{"compound": "Ra3Tl2O5Cl2", "space_group": "I4/mmm, tetragonal", "method": "DFT-r2SCAN", "volume [Å³ per atom]": 21.1}
{"compound": "Y-Rh-Pd compound Y3Rh7Pd2", "space_group": "R-3m, rhombohedral", "method": "DFT-r2SCAN", "volume [Å³ per atom]": 17.3}
{"compound": "Cs2Li2SiTe4", "space_group": "P-1", "method": "r²SCAN+rVV10", "volume [Å³ per atom]": 35.9}
{"compound": "Mo-Co compound MoCo8", "space_group": "I4/mmm, tetragonal", "method": "DFT-r2SCAN", "volume [Å³ per atom]": 11.3}
{"compound": "YRu2Ge3", "space_group": "Cmcm", "method": "DFT-r2SCAN", "volume [Å³ per atom]": 17.7}
{"compound": "cesium lithium copper bromide CsLiCuBr4", "space_group": "P-1, triclinic", "method": "r²SCAN+rVV10", "volume [Å³ per atom]": 29.8}
{"compound": "PuSe2 (plutonium diselenide)", "space_group": "P4/nmm, tetragonal", "method": "DFT-r2SCAN", "volume [Å³ per atom]": 23.9}
{"compound": "rubidium potassium cerium chloride Rb2KCeCl6", "space_group": "P2_1/c, monoclinic", "method": "r²SCAN+U", "volume [Å³ per atom]": 34.4}
{"compound": "sodium lithium lanthanum arsenide NaLi2LaAs2", "space_group": "P-3m1, trigonal", "method": "DFT-r2SCAN", "volume [Å³ per atom]": 20.6}
{"compound": "barium copper vanadium oxide BaCu2V2O8", "space_group": "I-42d, tetragonal", "experimental value": "volume 12.72 Å³/atom (diffraction)", "method": "DFT-r2SCAN", "volume [Å³ per atom]": 12.8}
{"compound": "LaIrGe3", "space_group": "I4mm", "method": "DFT-r2SCAN", "volume [Å³ per atom]": 20.0}
{"compound": "Dy-Cu-Pb compound DyCuPb", "space_group": "P6_3mc, hexagonal", "method": "DFT-r2SCAN", "volume [Å³ per atom]": 22.2}
{"compound": "bismuth magnesium oxide Bi4MgO8", "space_group": "P-1, triclinic", "method": "DFT-r2SCAN", "volume [Å³ per atom]": 15.2}
{"compound": "AgNiSe4", "space_group": "P2/c", "method": "DFT-r2SCAN", "volume [Å³ per atom]": 21.4}
{"compound": "Ba8Zr3Sb4O24", "space_group": "I4/mmm", "method": "DFT-r2SCAN", "volume [Å³ per atom]": 14.7}
{"compound": "PdAu2In6", "space_group": "Immm", "method": "DFT-r2SCAN", "volume [Å³ per atom]": 22.9}